Simulation summary

Task: estimate the r²SCAN+rVV10 result for one W atom on unsupported monolayer hexagonal BN containing a Stone-Wales defect (at the site where it settles coming from above, 72 atoms per repeat unit of the sheet) (remark: the atom heals the defect).
Answer: highest occupied eigenvalue aligned to the electrostatic vacuum potential on the atom's side -4.37 eV and absolute LUMO level on the vacuum scale, atom side -2.84 eV

Task: estimate the ωB97M-V//ωB97X-D3(BJ) result for gaseous Ta(NtBu)H (name: (tert-butylimido)hydridotantalum) (remark: not checked against measurements; spin-contaminated; lacks the spin-orbit correction).
Answer: anion vertical electron detachment energy (VEDE) 1.13 eV

Task: estimate the PBEsol result for aluminum (No. 225).
Answer: V/N 16.2 Å3/atom
Experimentally, it has a volume of 16.60 Å³/atom (diffraction).

Task: estimate the r²SCAN with HSE06 band edges result for W$_{\mathrm{Zn}}$ in indium gallium zinc oxide (No. 160) (remark: a further charge may be stable).
Answer: max. stable charge state q 4 e and lowest stable net charge 2 e

Task: estimate the HSE06-D3(BJ)//r²SCAN+rVV10 result for tetrakis(dimethylamido)hafnium adsorbed on a full inhibitor layer of bis(dimethylamino)dimethylsilane (bound by SiMe2(NMe2)2 + 2 H* → SiC4H13N* + C2H7N; 2.0 per nm²) on OH-terminated a-WO$_3$ (4.1 OH/nm²) as a model for tungsten native oxide (1.46 nm² supercell) (remark: not checked against measurements; one patch of a glass that a learned potential made; other bonds change too).
Answer: molecular adsorption energy, E(surface + molecule) − E(surface) − E(molecule) -0.83 eV

Task: estimate the PBE0-D3(BJ)//ωB97X-D3(BJ) result for the gas-phase dissociative electron attachment e⁻ + BCl2(OPh) → BCl(OPh) + Cl⁻ (remark: not checked against measurements).
Answer: reaction threshold energy from thermochemistry at 0 K 1.54 eV

Q: What does harmonic transition-state theory on r²SCAN+rVV10//rev-vdW-DF2 give for the surface dissociation step CCCC(ad) → 2 C2(ad) on Al$_3$Sc(111), Al/Sc termination (remark: the same calculation in rev-vdW-DF2 missed its lab check on barriers; the surface itself rearranges)?
A: The log10 of the reverse reaction rate per site in s⁻¹ at unit coverages and 300 °C is -0.5.

Q: What does ωB97M-V//r²SCAN+rVV10 give for SiCl$_4$ adsorbate on hexagonal La$_2$O$_3$(0001) bearing 10.0 OH per nm² from hydroxylation (coverage 0.83 per nm², reacted: split into SiCl3 (on O) and Cl (on La), 1 Si-Cl bond opened) (remark: not checked against measurements; one of several forms of this termination; the surface is metastable, as it has a lower form; other products may be lower)?
A: The adsorption energy of the reacted state relative to the gas-phase molecule (negative if exothermic) is -3.27 eV.

Q: What does r²SCAN+rVV10 give for the reaction Hf(NMe2)4 → C8H23HfN4* + H* (by C-H scission; Hf(NMe2)4 = tetrakis(dimethylamido)hafnium) at a full inhibitor layer of N,N-dimethylaniline (bound by PhNMe2 → C8H10N* + ½ H2; 1.9 per nm²) on bare Ru(0001) surface (1.57 nm² supercell) (remark: the inhibitors move aside, over an unknown barrier)?
A: The Bader charge of the reacting Ru atom at the transition state is 0.05 e, the Bader charge of the reacting C atom at the transition state is 0.35 e and the Bader charge of the reacting H atom at the transition state is -0.15 e.

Task: estimate the HSE06 result for H_i near the interfaces of the HfO$_2$/SiO$_2$/Si(001) stack (interface 1 (upper (001) face of Si, against SiO$_2$), 0.7 Å deep in Si, 2 bonded Si neighbours when charged +1, 1 when charged -1) (remark: one site in one model; a metastable level; this method missed its lab check; includes rebonding).
Answer: defect level for the vertical transition from charge 0 to +1, measured from the silicon valence band edge 0.48 eV, E(q = +1, geometry of q = 0) − E(q = +1, relaxed geometry) 0.44 eV and configuration coordinate displacement ΔQ for the +1/0 transition 2.6 amu^½ Å

Q: What does r²SCAN on HSE06 geometries give for the Ga$_{\mathrm{Si}}$-Zn$_{\mathrm{Si}}$ associate in silicon (charge 0, spin 1/2, about Cs symmetry, nucleus: Si with 1 Zn at 2.32 Å and 3 Si at 2.33 to 2.36 Å, 4.06 Å from the atom with the most spin) (remark: probably depends on the cell's size; rough, as it's sensitive to the k-mesh; the isotropic part lacks core polarization)?
A: The isotropic ²⁹Si hyperfine parameter A$_{iso}$ is 8.32 MHz and the ²⁹Si anisotropic HFCC A$_{aniso}$ (A∥ = A$_{iso}$ + 2A_aniso) is -1.36 MHz.

Task: estimate the transition-state theory on rev-vdW-DF2//r²SCAN+rVV10 result for the reaction O-H* + Hf(NMe2)4 → O-Hf(NMe2)3* + HNMe2 (Hf(NMe2)4 = tetrakis(dimethylamido)hafnium) at a full inhibitor layer of bis(dimethylamino)dimethylsilane (bound by SiMe2(NMe2)2 + H* → SiC4H12N* + C2H7N; 0.7 per nm²) on methylated amorphous SiO2 (a model of SiOCH), with 2.8 Si-CH3 and 1.4 OH per nm² (1.45 nm² cell, gas at 10 Pa) (remark: not checked against measurements; from a constrained structure, not a true saddle; one patch of a glass that a learned potential made; the slab may have a lower form; the top may be a constrained point on the way into the layer; with estimated vibrations).
Answer: log10 of the site-normalised net rate (s⁻¹) at 150 °C, parallel reactions not considered -4.0, log10 of the site-normalised net rate (s⁻¹) at 250 °C, parallel reactions not considered -4.3 and log10 of the site-normalised net rate (s⁻¹) at 350 °C, parallel reactions not considered -4.4